* TiAs (space group P63/mmc), Ge substituting for As (site 1 of 2), 1 in 16: LAK DOS near E_F (about ±0.4 eV) 0.528 states/eV per atom
* Al1 As3 Ga2 (space group P3m1, no. 156), point defect Va_As⁰ (next to 1 Al and 3 Ga), 24-atom cell: HSEsol (remark: doubtful: the step to a band edge, which was taken from another method's bands, may not hold here) calculated HOMO-LUMO gap 0.000 eV
* Al1 Ga5 S1 Se5, freestanding sheet: PBE0@PBE (remark: doubtful) conduction band minimum below the vacuum level 3.0 eV
* (111)-oriented L12 LiAl₃ surface, 16.3 Å film: PET-MAD-S 1.6 (machine-learned potential) surface energy γ 0.8 J m⁻²
* Pb1 Si11 (space group P3m1, no. 156), point defect Al_Si (site 5 of 11), 1 in 44: DFT-PBE (remark: doubtful: it includes the strain energy of another functional's geometry) ΔE_sub 0.2 eV
* Si2 Ta1 Ti1, slab model of the (100) surface, about 10 Å thick (on the ordered crystal's own axes), with Zr for the outermost Ti: DFT (LDA) work function 4.1 eV
* (111)-oriented Ag3 Zn1 surface (space group Pm3̄m, no. 221), 4.6 Å film: DFT-PBEsol average nearest-neighbour interatomic distance 2.759 Å, slab thickness d between the centres of the outermost atoms 2.347 Å, separation of the closest pair of atoms 2.759 Å
* BiF5 (space group I4/m), neutral Bi vacancy, 24-atom cell, Bi-rich: PBE+D3(BJ) ΔE_f 11.6 eV
* (001)-oriented monoclinic lanthanum tantalate surface, 7.6 Å film: DFT-PBEsol (remark: doubtful: it includes the strain energy of another functional's geometry) surface energy γ 1.0 J m⁻²
* (100)-oriented Al3 Ga2 Sb5 surface (space group C2, no. 5), 19.4 Å film: r²SCAN+rVV10 valence band maximum below the vacuum level 4.7 eV
* C4 Hf3 Zr1 (space group Cmmm, no. 65), point defect Va_C⁰ (next to 4 Hf and 2 Zr), 32-atom cell: DFT-PBEsol DOS near E_F (about ±0.4 eV) 0.179 states/eV per atom
* S1 Sb4 Se1 Te4, point defect Sn_Sb (site 4 of 4) in a sheet, 1 in 8: DFT (LDA) calculated largest gap near E_F 0.577 eV, calculated HOMO-LUMO gap 0.000 eV
* C2 Cs2 Pd1 (space group P3̄m1, no. 164): DFT (LDA) calculated largest gap near E_F 1.580 eV, calculated HOMO-LUMO gap 1.580 eV
* AgAlTe₂ (silver aluminum telluride) (space group I4̄2d, no. 122): DFT-r2SCAN lattice constant a 6.370 Å, unit-cell parameter c 12.10 Å [expt.: a = 6.309, c = 11.85 Å (chalcopyrite, 298 K)]
* (100)-oriented orthorhombic perovskite strontium zirconate surface (space group Pnma, no. 62), 11.6 Å film: DFT-PBEsol conduction band minimum below the vacuum level 2.3 eV
* AgCl, (001) film, about 11 Å thick: DFT-PBEsol lattice constant a 3.850 Å, average nearest-neighbour interatomic distance 2.701 Å, thickness between the outermost atoms 8.371 Å
* In2AsSb (space group P3m1), (11-20) surface, 9.1 Å film: DFT (LDA) valence band maximum below the vacuum level 5.1 eV
* Ca1 Ga2 P2 (space group P6₃/mmc, no. 194), point defect Hᵢ⁰, 30-atom cell, from the pure elements: RPBE (remark: doubtful: it includes the strain energy of another functional's geometry) ΔE_f 1.8 eV
* Mg1 Se2 Zn1 (space group P3m1, no. 156): DFT-PBEsol calculated largest gap near E_F 1.568 eV, calculated HOMO-LUMO gap 1.568 eV
* CuSn4 (space group Ccce), (110) surface, 11.1 Å film: DFT-PBE work function 4.2 eV
* alpha-germanium monosulfide, freestanding sheet, 1 layer: DFT (LDA) valence band maximum below the vacuum level 5.2 eV [expt.: GeS (orthorhombic (GeS-type, Pnma)): ionisation energy 5.7 eV (photoemission)]
* (112̄0)-oriented Ge1 Si1 Sn2 surface (space group R3m, no. 160), 6.5 Å film, hydrogen-capped: DFT-PBE γ (relative to bulk and molecular H₂) 0.338 J m⁻²
* Mn1 Pt1 S2 Se2, freestanding sheet: DFT (LDA) (remark: doubtful: it includes the strain energy of another functional's geometry) enthalpy of mixing from the two-dimensional end members MnPtS₄ and MnPtSe₄ of the same structure type 2.007 meV atom⁻¹
* O4 Ta1 Ti1 (space group P4/mmm, no. 123): DFT-r2SCAN total magnetic moment per atom 0.2 μ_B/atom